Computed values

PbI2 (P63/mmc) / HSE06+D3 / average volume per atom: 40 A^3/atom [experiment: PbI2 (R-3m): volume = 41.84 Å³/atom (diffraction)]
Mo3NiB3 (molybdenum nickel boride) (Cmcm) / r2SCAN / average volume per atom: 10 A^3/atom
CsBaI3 (cesium barium iodide) (P4/nmm) / r2SCAN+rVV10 / average volume per atom: 46 A^3/atom
LiAl2 intermetallic (I4/mmm) / PBE / average volume per atom: 17 A^3/atom
Ba3Mg4Cu11 (P-3m1) / r2SCAN / average volume per atom: 24 A^3/atom
NbMo2Si6 (niobium molybdenum silicide) (Fmmm) / r2SCAN+rVV10 / average volume per atom: 14 A^3/atom
Zn2PI (I-42d) / r2SCAN+rVV10 / average volume per atom: 25 A^3/atom
CeRuBN (P4/nmm) / r2SCAN / average volume per atom: 13 A^3/atom
silicon diiodide (R-3m) / r2SCAN+D4 / average volume per atom: 35 A^3/atom
Pb6B10O21 (P-1) / r2SCAN / average volume per atom: 12 A^3/atom [experiment: volume = 12.25 Å³/atom (diffraction)]
YCuGe (yttrium copper germanide) (P63/mmc) / r2SCAN / average volume per atom: 19 A^3/atom
LaSn intermetallic (P4/mmm) / PBE / average volume per atom: 31 A^3/atom
ZnBeSe2 (I-42d) / r2SCAN / average volume per atom: 20 A^3/atom
HfW3N (hafnium tungsten nitride) (P4/nmm) / r2SCAN / average volume per atom: 14 A^3/atom
barium cyanamide (R-3m) / PBEsol / average volume per atom: 20 A^3/atom
LuThO3I (P4/nmm) / optB86b-vdW / average volume per atom: 19 A^3/atom